Simulation summary

| Formula | Space group | System | Theory | Result | expt. |
|---|---|---|---|---|---|
| epsilon-Au3In | - | under biaxial strain of +2.25% in the (001) plane | SOGGA | cell volume per atom 18 Å³ per atom | unstrained Au3In (Pmmn): volume 17.98 Å³/atom (diffraction) |
| C4H10Se | P1, No. 1 | under biaxial strain of +1.5% in the (010) plane | DD-r2SCANH | calculated E_g^dir 6.636 eV | - |
| MoPt4 | R-3m | - | EAM (force field) | G_Hill 47.99 GPa; Young's modulus (Voigt–Reuss–Hill average) 135.0 GPa; elastic constant C11 326.5 GPa; elastic constant C12 209.2 GPa; elastic constant C13 191.7 GPa; elastic constant C33 334.3 GPa | - |
| PtTi | C2/m | - | PBEsol | E_f -0.9 eV per atom | - |